Simulation summary

- BaB6 (Pm-3m): optB86b-vdW aggregate shear modulus 133 GPa, isotropic modulus of elasticity E 307 GPa, polycrystalline Poisson's ratio ν 0.156, c11 391 GPa, c12 27.5 GPa, c13 27.5 GPa [lab value: Young's modulus 385.4 GPa (293 K)]
- HgIn2Te4 (I-42m, no. 121): LAK aggregate shear modulus 14.0 GPa, isotropic modulus of elasticity E 35.6 GPa, polycrystalline Poisson's ratio ν 0.272, c11 39.0 GPa, c12 23.7 GPa, c13 18.7 GPa [lab value: C11 43.1 GPa (defect stannite, single crystal, 77 K, ultrasonic), C12 25.4 GPa (defect stannite, single crystal, 77 K, ultrasonic), C13 21.8 GPa (defect stannite, single crystal, 77 K or room temperature, ultrasonic pulse superposition)]
- layered perovskite Sr2RuO4 (I4/mmm): HSEsol aggregate shear modulus 81.3 GPa, isotropic modulus of elasticity E 208 GPa, polycrystalline Poisson's ratio ν 0.278, c11 331 GPa, c12 82.0 GPa, c13 76.0 GPa [lab value: shear modulus 66.8 GPa (a Voigt average, at room temperature, from the elastic constants, on a single crystal), C11 235 GPa (single crystal, 4 K, pulse-echo ultrasound), C12 106 GPa (single crystal, 300 K, resonant ultrasound spectroscopy), C13 71 GPa (300 K, resonant ultrasound spectroscopy)]
- bcc Mo: AM05 aggregate shear modulus 129 GPa, isotropic modulus of elasticity E 336 GPa, polycrystalline Poisson's ratio ν 0.303, c11 504 GPa, c12 174 GPa, c13 174 GPa [lab value: shear modulus 122.9 GPa (300 K, Hill average from single-crystal stiffnesses), Young's modulus 331 GPa (wire), Poisson's ratio 0.31 (polycrystal, 295 K), C11 450.02 GPa (bcc), C12 176 GPa (bcc, single crystal, 298 K)]